PET-OMat-S (machine-learned potential) gives Ba$_2$NbTiO$_6$ (P4/mmm) (applied [100]–[001] shear of +2.25%) a wavenumber of the lowest-lying optical phonon at the Brillouin zone centre (negative if imaginary) of -64.54 cm⁻¹. DFT-PBEsol predicts that Mn$_2$Fe$_2$Co (Cm) (+3.6% (001) biaxial strain) (remark: doubtful) has a V/N of 11 Å³/atom. DFT (LDA) predicts that SiSe$_2$ (silicon diselenide) (I$\bar{4}$2d) (remark: without LO-TO splitting) has a highest phonon wavenumber at q = 0 (without LO–TO splitting) of 447 cm⁻¹. Experiment gives SiSe2 (bulk chain structure of edge-sharing tetrahedra, Ibam) a highest zone-centre phonon of 515 cm⁻¹ (Raman). DFT-r2SCAN gives Hf$_2$ZrTiSi$_4$ (Pm) (+1.5% (001) biaxial strain) a length of lattice vector a of 5.277 Å, a cell length b of 3.796 Å, a c-axis length of 6.744 Å, a ρ of 7.478 g/cm³, an avg. NN distance r$_{NN}$ of 2.577 Å and a minimum first-shell distance around Ti of 2.636 Å. DFT-r2SCAN gives SrCaCd$_4$As$_4$ (C2/m) (constrained to the SrCaCd$_4$Sb$_4$ lattice) an avg. NN distance r$_{NN}$ of 2.949 Å and an average distance from the As site to its 7 nearest neighbors of 3.087 Å. DFT (LDA) gives Si$_6$C$_5$Ge (P3m1) a calculated E$_g$ of 0.0 eV. WC gives Sn (tin) (R$\bar{3}$) (remark: doubtful: it includes the strain energy of another functional's geometry) a relative energy (diamond lattice taken as zero) of 38.75 meV/atom. PBE+U gives MgCo$_3$Cr$_8$O$_{16}$ (P$\bar{4}$m2) a max. atomic spin moment m$_s$ of 2.950 Bohr magnetons. DFT-PBE predicts that YTaO$_4$ (yttrium tantalate) (P2$_1$) (+1% (010) biaxial strain) has an E$_{strained}$ − E$_{unstrained}$ of 1.752 meV/atom and an average in-plane stress (tensile positive) of 2.547 GPa. DFT-PBEsol gives KLaHf$_2$O$_6$ (Amm2) a hole conductivity effective mass (directional harmonic mean) of 1.329 mₑ. DFT-PBE gives InAuS$_3$ (C2/c) (-2.4% (100) biaxial strain) a calculated E$_g$ (direct) of 0.659 eV. DFT-PBEsol predicts that K$_5$NaSe$_3$ (P$\bar{6}$2m) has a conduction-band effective mass of 0.25 mₑ. PBE+D3(BJ) gives NbWMo$_2$S$_8$ (Pmm2) (-2% (010) biaxial strain) a V/N of 17 Å³/atom. DFT-PBEsol predicts that BaPbSn$_2$O$_6$ (P4/mmm) has a formation energy of -1.9 eV atom⁻¹. DFT-r2SCAN gives HfWCSi (R3m) (+0.8% (0001) biaxial strain) a V/N of 14 Å³/atom. DFT-HSE06 predicts that a sheet of YInTe2Cl2 (+4.8% biaxial strain in its plane) has a calculated E$_g$ of 2.7 eV.